Calculations on PbSnK2F6 (Pm) with rev-vdW-DF2 (remark: doubtful: it includes the strain energy of another functional's geometry) yield a formation energy of -2.60 eV atom⁻¹. With DD-PBE0, we obtain for CuNaSe (Cmcm) (at 4 GPa) a calculated minimum direct band gap of 3.079 eV. Calculations on IrSb (P63/mmc) with DFT-LDA yield a lowest Γ-point phonon frequency excluding acoustic modes (imaginary reported as negative) of 54.99 cm^-1. With GGA-PBEsol, we obtain for Al2GeTe (I-42d) (remark: doubtful) an ε_s of 14.2. Calculations on AlZnLa (P-6m2) with GGA-PBEsol yield a formation energy of -0.38 eV atom⁻¹. With r2SCAN50, we obtain for MgLuNO (P4/mmm) a calculated minimum direct band gap of 5.028 eV. With r²SCAN, we obtain for delafossite ScCuO2 (R-3m) (+1.5% biaxial strain in the (11-20) plane) a lowest Γ-point phonon frequency excluding acoustic modes (imaginary reported as negative) of 138.6 cm^-1. Calculations on InAgTe2O8 (C2/m) with RPA@r2SCAN yield a formation energy of -0.96 eV atom⁻¹. Calculations on Sc2LaH3At6 (Cm) with rVV10 yield a bulk elastic modulus of 29 GPa. Calculations on Mg3CdTe2S2 (Cmm2) with GGA-PBEsol yield an ε_s of 8.5. With AK13, we obtain for Ga2In5P7 (I-4m2) a conduction-band effective mass of 0.16 mₑ. In experiments on Zn2MgO3 (alloy, P63mc), the band gap is 3.99 eV (film, optical transmission). With mTASK, we obtain for Zn2MgO3 (P-3m1) a calculated minimum direct band gap of 3.511 eV. With r²SCAN, we obtain for Sc3As2S (Immm) (at 20 GPa) an a-axis lattice constant of 3.619 Å, a length of lattice vector b of 5.125 Å, a lattice parameter c of 10.86 Å, a mass per unit volume of 5.222 g/cm^3, an average nearest-neighbor distance ⟨d_NN⟩ of 2.549 Å and a minimum first-shell coordination distance d_min of Sc of 2.535 Å. Calculations on NbAl2LiO6 (R3) with r²SCAN yield a formation energy of -2.97 eV atom⁻¹. Calculations on GaAl6N3As4 (R3m) with GAM yield a formation energy of 0.26 eV atom⁻¹. Calculations on Au3AgCa8 (P422) with r²SCAN yield a calculated E_g of 0.00 eV.